1. W3RuN4 (P3m1): PBEsol cell volume per atom 11.4 A^3/atom
2. 1T-TaS₂: HSE06+D3(BJ) cell volume per atom 18.0 A^3/atom; vs expt.: TaS2 (Fmm2): volume = 35.06 Å³/atom (diffraction)
3. Zn₆S₃Se₂Te (P3m1, trigonal): r2SCAN cell volume per atom 22.1 A^3/atom
4. VRbOBr₃Cl (P1, triclinic): r2SCAN cell volume per atom 28.7 A^3/atom
5. Ga₂Fe₂RhCo₃ (Fmmm, orthorhombic): r2SCAN cell volume per atom 12.1 A^3/atom
6. SnSi6C (P-42m), +1.2% biaxial strain in the (001) plane: SCAN+rVV10 cell volume per atom 18.7 A^3/atom
7. In2Se2S (Cm): MACE-MPA-0+D3(BJ) (machine-learned potential) cell volume per atom 25.9 A^3/atom
8. Zn₃S₂Te (P6₃mc, hexagonal): r2SCAN cell volume per atom 22.4 A^3/atom
9. Ga₂NiPd (P4/mmm, tetragonal): PET-OMat-S (machine-learned potential) cell volume per atom 13.8 A^3/atom
10. AlCa₂Sr (P4mm, tetragonal): HSE06 cell volume per atom 37.0 A^3/atom
11. ordered GeS₀.₅Se₁.₅ (Cm, monoclinic), -2.4% isotropic strain within the (001) plane: r2SCAN+D3(BJ) cell volume per atom 27.4 A^3/atom
12. Au₂Ti (I4/mmm, tetragonal), -2.4% isotropic strain within the (100) plane: PBEsol cell volume per atom 16.3 A^3/atom; vs expt.: unstrained Au2Ti (I4/mmm): volume = 16.74 Å³/atom (diffraction)
13. ordered Hf₀.₅Zr₁.₅Pd (P4mm, tetragonal): HSE06 cell volume per atom 19.9 A^3/atom
14. L21 AlRh₂Mn: LDA cell volume per atom 12.9 A^3/atom
15. AuC₂N₃ (Cmcm, orthorhombic), +1.2% isotropic strain within the (001) plane: r2SCAN+D3(BJ) cell volume per atom 14.0 A^3/atom
16. ZrNbGeS6 (P3m1): LDA cell volume per atom 18.8 A^3/atom
17. Ag3Al5 (P4mm): r2SCAN cell volume per atom 16.3 A^3/atom
18. AgNiHf (I4mm, tetragonal): PBEsol cell volume per atom 15.8 A^3/atom
19. In4SeS3 (Cm): PET-OMAD-S+D3(BJ) (machine-learned potential) cell volume per atom 25.4 A^3/atom
20. Pt₃Ru (I4/mmm, tetragonal): PBEsol cell volume per atom 14.6 A^3/atom
21. GaAl4N2P3 (I-4m2): PET-OMat-S (machine-learned potential) cell volume per atom 16.1 A^3/atom
22. Zr₂S (P6₃/mmc, hexagonal): PBEsol cell volume per atom 19.7 A^3/atom
23. Ni₅Ti (Cmmm, orthorhombic), uniaxially strained by -1% along [001]: MEAM (force field) cell volume per atom 11.6 A^3/atom
24. Pt6AuSb (Fm-3m): HISS cell volume per atom 15.9 A^3/atom